ordered Ge0.5Si0.5O2 [Cmmm, orthorhombic] by PET-OMAD-S (machine-learned potential) => volume 8.6 Å³ per atom
Fe6In6Mg [P6/mmm, hexagonal] by PBE => magnetic moment 0.98 μB per atom
HfO4Sn [Cmmm, orthorhombic] by PBE => calculated smallest direct gap 2.200 eV
Co3Ni3Pd2 [Pm, monoclinic], under biaxial strain of +2% in the (001) plane by r2SCAN+rVV10 => density of states within about 0.2 eV of the Fermi level 1.044 states/eV per atom, spin polarisation near the Fermi level -72.51 %, largest spin moment on one atom 2.097 μB
InPN2 [P3m1] by PBEsol => density 5.040 g/cm³, mean distance to the nearest neighbour 1.801 Å, lattice constant a 2.967 Å, lattice constant c 7.513 Å, mean distance from the P site to its first shell of neighbours 1.546 Å
HfZrV2S8 [P2/m], spins ferromagnetic by LDA => magnetic moment 0.12 μB per atom
HfTi7Si8 [Pm], -0.5% uniaxial strain along [010] by MACE-MPA-0 (machine-learned potential) => energy relative to the unstrained cell 0.226 meV/atom, uniaxial stress, positive in tension -0.947 GPa
Co4GaMn2Tl [R-3m, rhombohedral] by PET-OMat-S (machine-learned potential) => volume 12.7 Å³ per atom
NbO8Ti3 [Pmm2, orthorhombic], under biaxial strain of +1.2% in the (010) plane by PBE => calculated band gap 0.00 eV
Ba2O9Sn3Sr [P4/mmm, tetragonal] by r2SCAN => formation energy -2.46 eV per atom
ordered Ge0.75Si0.25 [P-4m2, tetragonal] by r2SCAN => volume 22.1 Å³ per atom
marcasite-type RuSb2 [Pnnm, orthorhombic] by r2SCAN => volume 21.5 Å³ per atom; vs experiment: volume = 21.05 Å³/atom (diffraction)
Co2Cu3 [R-3m, rhombohedral], under biaxial strain of +1.5% in the (0001) plane by PBEsol => volume 11.2 Å³ per atom
C5Si3Ti2 [P3m1, trigonal] by PBE => calculated smallest direct gap 1.163 eV
GeHfO6Si [P2, monoclinic] by r2SCAN+rVV10 => calculated band gap 4.93 eV
LaLuO3 [P3m1, trigonal], under biaxial strain of +0.75% in the (0001) plane by PBEsol => static dielectric constant 21.9; vs experiment: unstrained LaLuO3 (perovskite, Pnma): static permittivity = 22 (single crystal)
AgCl6Cs2In double perovskite, uniaxially strained by -1% along [111] by PBEsol => lattice constant a 10.37 Å, density 4.176 g/cm³, mean distance to the nearest neighbour 2.766 Å, shortest distance from Ag to its first shell of neighbours 2.655 Å, longest distance from Ag to its first shell of neighbours 2.655 Å, mean transverse strain 0.350 %; vs experiment: unstrained AgCl6Cs2In (Fm-3m): a = 10.469 Å (213 K, diffraction)
GaIn2N7Sc4 [Imm2, orthorhombic] by MACE-MPA-0 (machine-learned potential) => formation energy -1.01 eV per atom
PbHfO2S [P4/mmm] by PW91 (remark: doubtful: it includes the strain energy of another functional's geometry) => formation energy -2.00 eV per atom
BrClGe4P2, atomically thin sheet, +6% in-plane uniaxial strain perpendicular to the shortest lattice vector, other dimensions fixed by r2SCAN (remark: doubtful) => electron affinity 4.28 eV
In2NP [R3m, rhombohedral] by SevenNet-0 (machine-learned potential) => volume 20.8 Å³ per atom
CdI2-type HfSe2, under biaxial strain of -1% in the (0001) plane by PBE+D3(BJ) (remark: doubtful: the gap is so narrow that the bands may be crossed or inverted) => calculated band gap 0.13 eV; vs experiment: unstrained HfSe2 (P-3m1): band gap = 1.1 eV
CuSbSr [P6_3/mmc, hexagonal], uniaxially strained by -1% along [0001] by r2SCAN => mean transverse strain 0.170 %
InNaS2 [R-3m, rhombohedral], under biaxial strain of +2.4% in the (0001) plane by PBE => calculated band gap 1.72 eV; vs experiment: unstrained InNaS2 (R-3m): band gap = 2.3 eV